- zinc blende CdS: GW (G0W0 from PBE) calculated lowest direct bandgap 2.180 eV; vs experiment: band gap = 2.4 eV (zincblende, 300 K, direct)
- tetragonal CaSnZnO3 [#99], under 1 GPa: rev-vdW-DF2 volume 15.2 A^3/atom
- trigonal Mg2ZnO3 [#164], +3% uniaxial strain parallel to [0001]: HSE06@PBE calculated lowest direct bandgap 4.536 eV
- rhombohedral In [#166]: r2SCAN theoretical density 7.078 g/cm³, mean nearest-neighbor separation 3.170 Å, unit-cell parameter a 3.607 Å, lattice constant c 7.171 Å, ⟨dNN⟩ (In site, 6-fold coordination) 3.170 Å; vs experiment: In (A6, I4/mmm): density = 7.31 g/cm³ (298 K)
- NiPdGe [P-62m]: SevenNet-l3i5 (machine-learned potential) (remark: without LO-TO splitting) highest phonon wavenumber at q = 0 (without LO–TO splitting) 251 cm⁻¹
- trigonal GaScO3 [#156], same cell size and shape as AlScO3: PBE+D3(BJ) mean nearest-neighbor separation 1.908 Å, ⟨dNN⟩ (Ga site, 4-fold coordination) 1.861 Å
- trigonal Ge3P4 [#159]: PBEsol volume 21.3 A^3/atom
- orthorhombic NaYZr2O6 [#38], under 6 GPa: r²SCAN+D3(BJ) volume 13.3 A^3/atom
- stannite Cu2HgSiTe4 [I-42m]: r2SCAN elastic stiffness c33 71.48 GPa, elastic stiffness c44 33.05 GPa, VRH Poisson's ratio 0.305, longitudinal wave speed cL in a polycrystal 3.653 km s⁻¹, transverse wave speed cT in a polycrystalline solid 1.935 km s⁻¹, elastic-constant Debye temperature TD 212.0 K
- RuCo2NiSi4 [R-3m]: SevenNet-0 (machine-learned potential) formation energy from the elements -0.47 eV/atom
- BaFe4Sb12 [Im-3]: PBEsol DOS within ~0.4 eV of EF 0.529 states/eV per atom, spin polarisation near the Fermi level -54.63 %, largest local magnetic moment (spin contribution) 0.505 Bohr magnetons
- monoclinic ordered Hf0.5Zr0.5N [#12]: r2SCAN DOS within ~0.2 eV of EF 0.307 states/eV per atom
- rhombohedral Zn2HfSnO6 [#146], +1% [11-20] uniaxial strain, lateral dimensions fixed: SevenNet-l3i5+D3(BJ) (machine-learned potential) E(ε) − E(0) 1.046 meV atom⁻¹, axial stress under uniaxial loading (tensile positive) 2.875 GPa
- Ge3Si3N8 [R3]: vdW-DF2 (remark: doubtful) harmonic mean of the directional hole effective masses 1.624 m_e
- trigonal HfSeS [#164]: PET-OMat-S+D3(BJ) (machine-learned potential) volume 22.8 A^3/atom
- CaGa2S4 [Cccm], -1.5% uniaxial strain along [100]: PBEsol volume 21.2 A^3/atom; vs experiment: unstrained CaGa2S4 (P21/c): volume = 22.55 Å³/atom (270 K, diffraction)